Calculated properties

Zn3As2 (zinc arsenide) (P42/nmc) | DFT-PBEsol | volume 20.0 Å³ per atom [observed: volume 20.33 Å³/atom (diffraction)]
NbO4Sn (Cmmm) | vdW-DF2 | volume 13.9 Å³ per atom